First-principles data

With r2SCAN+rVV10, we obtain for tetragonal BaLa2ZnO5 (space group I4/mcm) a static dielectric constant κ of 28.1. In the lab, it shows a static permittivity of 20.3 (polycrystal, microwave dielectric measurement).
With B3LYP, we obtain for monoclinic Ca2Ta2O7 (space group C2) a mean atomic volume of 13.2 A^3/atom. Experimentally, Ca2Ta2O7 (Fd-3m) has a volume of 12.67 Å³/atom (diffraction).
With DFT-PBEsol, we obtain for DyAs (space group Fm-3m) a mean atomic volume of 23.5 A^3/atom. Measurements on it find a volume of 24.14 Å³/atom (diffraction).
With RPBE, we obtain for ZrIrSn (space group P-62c) a mean atomic volume of 19.8 A^3/atom. When ZrIrSn (P-62m) is measured, the volume is 18.88 Å³/atom (diffraction).
With BEEF-vdW, we obtain for pyrite-type MnSe2 (remark: in its own antiferromagnetic order) a net magnetic moment μ of 0.00 Bohr magnetons per atom. Measurements on MnSe2 (P-3m1) find a saturation moment per atom of 1.3 μB (monolayer, film, approximate, MBE-grown on GaSe-seeded GaAs).
Calculations on eitelite Na2Mg(CO3)2 with revPBE+D3 yield an effective isotropic shear modulus μ of 37.7 GPa, an isotropic Young's modulus of 95.5 GPa, an isotropic Poisson's ratio of 0.266, a stiffness matrix element C11 of 171 GPa, a stiffness matrix element C12 of 43.1 GPa and a stiffness matrix element C13 of 28.8 GPa.
Calculations on half-Heusler HfCoSb with B3LYP yield a computed E_g (direct) of 2.81 eV.
Calculations on α-ZrW2O8 with SCAN yield a mean atomic volume of 17.6 A^3/atom. Experiment gives ZrW2O8 (P213) a volume of 17.44 Å³/atom (diffraction).
With AM05, we obtain for antifluorite Na2S (space group Fm-3m) a compression modulus of 28 GPa. Experimentally, it has a bulk modulus of 49.4 GPa (antifluorite, isothermal, literature value used as model input).
With DFT-r2SCAN, we obtain for calcite-type FeBO3 (space group R-3c) (remark: the highest of several in any direction; with HSE06's ε∞) a ν_LO(Γ) of 1388 cm^-1.
With rVV10, we obtain for MnAl2O4 spinel (space group Fd-3m) a cell parameter a of 8.291 angstrom. Experiment gives MnAl2O4 (Fd-3m) a = 8.241 Å (spinel).
With LAK, we obtain for chalcopyrite AgAlTe2 a cell parameter a of 6.528 angstrom and a lattice constant c of 12.220 angstrom. In the lab, it shows a = 6.309, c = 11.85 Å (chalcopyrite, 298 K).
With BEEF-vdW, with its ensemble's spread, we obtain for cubic Ru2TiSi (space group Fm-3m) an enthalpy of formation of -0.88 eV/atom.
With optB86b-vdW, we obtain for orthorhombic Th2S3 (space group Pnma) an enthalpy of formation of -2.08 eV/atom. When it is measured, the formation enthalpy is -258.6 kcal/mol, or -2.243 eV/atom (298 K, solution calorimetry).
Calculations on sursassite (Mn2Al3Si3O11(OH)3) with DFT-r2SCAN yield a mean atomic volume of 9.1 A^3/atom. When it is measured, the volume is 9.33 Å³/atom (diffraction).
Calculations on hexagonal CdS with DFT-r2SCAN yield a computed bandgap of 1.60 eV. Experiment gives it a band gap of 2.5 eV (wurtzite, bulk).
With DFT-PBE, we obtain for zinc-blende BP a static dielectric constant κ of 9.3. Experimentally, BP (F-43m) has a static permittivity of 11.
With rev-vdW-DF2, we obtain for wurtzite-stannite Cu2MgSiS4 an enthalpy of formation of -0.77 eV/atom.
With r2SCAN+D3, we obtain for pyrite-type MnS2 (remark: D3 may have made this false; in its own antiferromagnetic order) a net magnetic moment μ of 0.00 Bohr magnetons per atom.
Calculations on monoclinic Cu2SnS3 with revPBE+D3 yield a mean atomic volume of 19.4 A^3/atom. In experiments on Cu2SnS3 (Cc), the volume is 20.11 Å³/atom (diffraction).
Calculations on Pb2Nb2O3(SeO3)4 (space group C2/c) (on the r2SCAN structure) with G0W0@r2SCAN yield a computed E_g (direct) of 4.65 eV.
Calculations on tetragonal La2O2Te (space group I4/mmm) (on the r2SCAN structure) with G0W0@r2SCAN, plus r2SCAN's shift by spin-orbit coupling yield a computed bandgap of 3.18 eV.
With rVV10, we obtain for aragonite-type SrCO3 an effective isotropic shear modulus μ of 31.5 GPa, an isotropic Young's modulus of 81.4 GPa, an isotropic Poisson's ratio of 0.292, a stiffness matrix element C11 of 77.1 GPa, a stiffness matrix element C12 of 35.6 GPa and a stiffness matrix element C13 of 45.3 GPa. In experiments on it, the shear modulus is 32 GPa (strontianite (aragonite type), single crystal, 298 K, from single-crystal stiffnesses, Brillouin spectroscopy).
With HSEsol, we obtain for aragonite-type BaCO3 a cell parameter a of 6.357 angstrom, a unit-cell parameter b of 5.268 angstrom and a lattice constant c of 8.847 angstrom. As measured, it has a = 6.434, b = 5.315, c = 8.904 Å (diffraction, on the paper's own axes).